Formula & Space group & System & Method & Result & lab value \\
\hline
barium monoxide (BaO) & P6$_3$/mmc, no. 194 & (10$\bar{1}$0) surface plane, 3.9 Å film & HSEsol & theoretical lowest direct bandgap 2.933 eV & bulk BaO (NaCl type, Fm-3m): smallest direct gap 3.98 eV (single crystal, 2 K, direct gap at X point) \\
MgCd2S3 & Cmc21 & (100) surface, 12.2 Å film & HSEsol+SOC & theoretical lowest direct bandgap 3.106 eV & - \\
Cs$_2$KRhF$_6$ & Fm$\bar{3}$m, no. 225 & (110) surface plane, 9.6 Å film & HSE06 hybrid DFT & theoretical lowest direct bandgap 4.223 eV & - \\
KBiSe2 & R3m & - & HSE06 hybrid DFT & theoretical lowest direct bandgap 2.112 eV & KBiSe2 (alloy, Fm-3m): band gap 0.84 eV (diffuse reflectance) \\
Pb2SeTe & P2/m & - & HSE06 hybrid DFT & theoretical lowest direct bandgap 0.842 eV & PbSe0.5Te0.5 (alloy, Fm-3m): band gap 0.3 eV (300 K, optical gap) \\
Hf$_5$S$_8$Se$_2$ & C2/m, no. 12 & ultrathin sheet, 2 layers & r2SCAN+D3(BJ) & theoretical lowest direct bandgap 1.401 eV & - \\
SrGeF6 & Fm-3m & (110) surface, 11.9 Å film & DFT (PBEsol) & theoretical lowest direct bandgap 4.862 eV & - \\
InGa$_2$Al$_3$P$_6$ & C2, no. 5 & (100) surface plane, 17.6 Å film & HSE06 hybrid DFT & theoretical lowest direct bandgap 1.850 eV & - \\
Ge$_2$Si & C2, no. 5 & (100) surface plane, 8.3 Å film, hydrogen-capped & HSE06 hybrid DFT & theoretical lowest direct bandgap 2.294 eV; E$_{surf}$ with the bulk solid and H$_2$ molecules as reference states 0.399 J m⁻² & - \\
CaAlAsO & P6$_3$mc, no. 186 & - & sX-LDA & theoretical lowest direct bandgap 2.700 eV & - \\
ZrSnO$_4$ & C2/c, no. 15 & (001) surface plane, 3.8 Å film & HSE06 hybrid DFT & theoretical lowest direct bandgap 4.323 eV & - \\
Th2N2Se & P-3m1 & (11-20) surface, 6.0 Å film & r2SCAN+SOC & theoretical lowest direct bandgap 1.777 eV & - \\
SbSeCl & R$\bar{3}$m, no. 166 & ultrathin sheet, 5 layers & r2SCAN+D4 & theoretical lowest direct bandgap 1.089 eV & - \\
Cd4ZnTe5 & I-4 & (100) surface, 20.2 Å film & N12-SX & theoretical lowest direct bandgap 1.627 eV & Cd0.8Zn0.2Te (alloy, F-43m): optical gap 1.57 eV (300 K, transmission cut-on energy, optical transmission) \\
SrPdF$_6$ & R$\bar{3}$m, no. 166 & (11$\bar{2}$0) surface plane, 10.9 Å film & r2SCAN meta-GGA & theoretical lowest direct bandgap 2.206 eV & - \\
barium zincate (BaZnO$_2$) & Pnma, no. 62 & (100) surface plane, 11.9 Å film & HSE06 hybrid DFT & theoretical lowest direct bandgap 2.463 eV & - \\